Simulation summary

In the lab, unstrained CaCN2 (R-3m) shows a highest zone-centre phonon of 2031 cm⁻¹ (powder, IR absorption). When calcium carbodiimide (R-3m, No. 166) (same cell size and shape as CdCN2) is calculated with PET-OMAD-S (machine-learned potential) (remark: without LO-TO splitting), the highest zone-center phonon frequency is 2109 cm-1.
In experiments on NaYS2 (R-3m), the highest zone-centre phonon is 279 cm⁻¹ (powder, Raman). When sodium yttrium sulfide (R-3m, No. 166) is calculated with PET-OMAD-S (machine-learned potential) (remark: without LO-TO splitting), the highest zone-center phonon frequency is 273 cm-1.
We ran MACE-MPA-0 (machine-learned potential) on TiMoCu2 (P4mm, No. 99) (remark: without LO-TO splitting) and found that its highest zone-center phonon frequency is 255 cm-1.
When BGa2AlN4 (P-42m, No. 111) is calculated with PET-OMat-S (machine-learned potential) (remark: without LO-TO splitting), the highest zone-center phonon frequency is 739 cm-1.
When B2NP (P3m1, No. 156) (under 1.5 GPa pressure) is calculated with GGA-PBEsol (remark: without LO-TO splitting), the highest zone-center phonon frequency is 968 cm-1.
When InP (zinc blende (B3), F-43m) is measured, the highest zone-centre phonon is 306.9 cm⁻¹ (confocal micro-Raman). When wurtzite InP (P63mc) is calculated with PET-OMAD-S (machine-learned potential) (remark: without LO-TO splitting), the highest zone-center phonon frequency is 321 cm-1.
Experimentally, GaP (F-43m) has a highest zone-centre phonon of 367 cm⁻¹ (zinc blende, Raman spectroscopy). We ran PET-OMAD-S (machine-learned potential) on zinc-blende gallium monophosphide (F-43m, No. 216) (remark: without LO-TO splitting) and found that its highest zone-center phonon frequency is 347 cm-1.
When fluorite-type LaH2 (Fm-3m) (+3% biaxial strain in the (001) plane) is calculated with SevenNet-0 (machine-learned potential) (remark: without LO-TO splitting), the highest zone-center phonon frequency is 701 cm-1.
When ZrRuSb (F-43m, No. 216) is calculated with DFT-LDA (remark: without LO-TO splitting), the highest zone-center phonon frequency is 189 cm-1.
We ran r²SCAN on HfTiN2 (P-6m2) (on the lattice of HfZrN2) (remark: without LO-TO splitting) and found that its highest zone-center phonon frequency is 562 cm-1.
Experimentally, unstrained Mg2Sn (antifluorite, Fm-3m) has a highest zone-centre phonon of 221 cm⁻¹ (ceramic, 300 K, Raman spectroscopy). When antifluorite dimagnesium stannide (Fm-3m, No. 225) (same cell size and shape as Mg2Pb) is calculated with GGA-PBEsol (remark: without LO-TO splitting), the highest zone-center phonon frequency is 204 cm-1.
We ran GGA-PBEsol on β-brass (CuZn) (Pm-3m, No. 221) ((111)-plane biaxial strain: +2%, cell clamped out of plane) (remark: without LO-TO splitting) and found that its highest zone-center phonon frequency is 206 cm-1.